Computed values

crystal & symmetry & method & result & experimental value \\
\hline
C38-type AlMnGe & - & PBEsol & atomic volume 14.4 A^3/atom & volume = 15.15 Å³/atom (diffraction) \\
MgSnP2 & Pna21 & r2SCAN & formation energy -0.41 eV/atom & - \\